Simulation summary

crystal, space group, system, theory, mean atomic volume [Å^3/atom], measured
ordered In₀.₂₅Ga₀.₇₅N, "P-4m2, tetragonal", -, GGA-PBEsol, 12.3, -
KIr₄O₈, "I4/m, tetragonal", "ε_[001] = +2%, uniaxial", MACE-MPA-0 (machine-learned potential), 12.6, "unstrained KIr4O8 (I4/m): volume 12.23 Å³/atom (110 K, diffraction)"
TaVN, "P4/nmm, tetragonal", -, GGA-PBEsol, 11.4, -
Mo2Si5C7, R3m, at 4 GPa, SevenNet-l3i5 (machine-learned potential), 11.0, -